Calculated properties

HSE06@PBE gives the (0 1 0) surface of AlAs2Ga3P2 (Cm, no. 8) (7.9 Å slab) an electron affinity of 3.9 eV.
HSE06@PBE gives a 2D slab of SSeZr (P3m1, no. 156) (1 monolayer) an electron affinity of 4.7 eV.
DFT-PBEsol gives the (1 0 0) surface of ordered In0.5Ga0.5As (Pmn2_1, no. 31) (8.3 Å slab) an electron affinity of 3.9 eV.
DFT-PBE gives the (010) surface of Cd5SeTe4 (R3m) (9.1 Å film) an electron affinity of 3.6 eV.
DFT-PBEsol gives the (1 0 0) surface of β-GaInO3 (12.7 Å slab) an electron affinity of 4.9 eV.
DFT-PBEsol gives a (110)-oriented film of HfS4Sn (film thickness ~8 Å, {100}-oriented with respect to the parent cubic axes) an electron affinity of 5.3 eV.
DFT-PBE predicts that the (11-20) surface of CuPt-ordered GaP0.5As0.5 (4.0 Å slab) has an electron affinity of 4.3 eV.
DFT-r2SCAN gives a 2D slab of P an electron affinity of 4.2 eV.
rSCAN predicts that the (11-20) surface of ordered Ga0.5Al0.5P (P3m1, no. 156) (5.8 Å slab) has an electron affinity of 4.6 eV.
DFT-r2SCAN predicts that a 2D slab of BN (Fmm2, no. 42) (5-layer) has an electron affinity of 1.2 eV. When BN (cubic, F-43m) is measured, the electron affinity is -0.3 eV.
DFT-PBE gives the (11-20) surface of Ga3PAsSb (P3m1) (6.1 Å film) an electron affinity of 4.7 eV.
DFT-r2SCAN predicts that an O_C center in a sheet of C (1 out of 32) has an electron affinity of 3.5 eV.
PBE+D3(BJ) predicts that a 2D slab of STeW (P6_3mc, no. 186) (1 monolayer) (remark: doubtful) has an electron affinity of 3.0 eV.
DFT-PBE gives a (11-20)-oriented film of GeTe (~13 Å thick, outermost Ge replaced by Sn) an electron affinity of 3.9 eV.
DFT-PBEsol predicts that the (0 0 1) surface of HfSe2 (P2_1/c, no. 14) (6.6 Å slab) has an electron affinity of 4.8 eV.
PBE+D3(BJ) gives a sheet of InTe (P-6m2) (3 layers) an electron affinity of 4.1 eV.
DFT-PBE predicts that the (0 1 0) surface of Si5Sn (Imm2, no. 44) (17.8 Å slab, dangling bonds saturated with H) has an electron affinity of 3.8 eV.
DFT-r2SCAN gives the (110) surface of Ga2SeS (Pmn21) (10.4 Å film) an electron affinity of 4.1 eV.
DFT-PBEsol gives the (101) surface of Bi2O2Se (I4/mmm) (11.1 Å film) an electron affinity of 3.3 eV.
DFT-r2SCAN gives the (0 0 1) surface of In2O6W (P4_2/mnm, no. 136) (14.5 Å slab) an electron affinity of 3.1 eV.
DFT-PBE gives the (010) surface of Sc2GaN3 (Immm) (8.9 Å film) an electron affinity of 3.1 eV.
DFT-HSE06 gives the (11-20) surface of ordered CaSe0.5Te0.5 (R-3m, no. 166) (4.4 Å slab) an electron affinity of 2.3 eV.
DFT-PBE predicts that the (1 1 0) surface of chalcopyrite CuGaSe2 (8.0 Å slab) has an electron affinity of 4.2 eV. In experiments on CuGaSe2 (I-42d), the electron affinity is 4 eV.
revPBE+D3(BJ) gives the (1 0 0) surface of rutile O2Sn (9.7 Å slab) an electron affinity of 6.4 eV. When O2Sn (P42/mnm) is measured, the electron affinity is 4.9 eV.
DFT-r2SCAN gives a sheet of hexagonal GaTe (P63/mmc) (2 layers) an electron affinity of 3.9 eV.
PBE+D3(BJ) predicts that a 2D slab of GaSe has an electron affinity of 3.6 eV.
r2SCAN+rVV10 predicts that a 2D slab of beta-OPb (2-layer) has an electron affinity of 2.2 eV.
PBEsol+D3(BJ) predicts that a 2D slab of Ga3In3SSe2Te3 (remark: doubtful) has an electron affinity of 4.5 eV.
DFT-PBEsol predicts that the (1 1 0) surface of zinc-blende Si0.5Ge0.5 (F-43m, no. 216) (5.9 Å slab, dangling bonds saturated with H) has an electron affinity of 3.2 eV.
DFT-PBEsol gives the (11-20) surface of Cd2HgS2Se (P3m1, no. 156) (8.4 Å slab) an electron affinity of 4.5 eV.
HSE06@PBE gives the (1 1 0) surface of 3C-GaP (17.5 Å slab) an electron affinity of 4.0 eV. As measured, the (110) surface of GaP (F-43m) has an electron affinity of 3.74 eV ((110) face, photoemission ionisation energy less the band gap).
HSE06@PBE predicts that the (1 0 0) surface of Cd2HgMg2Se4Te (C2, no. 5) (14.5 Å slab) (remark: doubtful: the cells may differ in a second way, such as a distortion that only some of them made, so their differences needn't come from the stated change) has an electron affinity of 4.4 eV.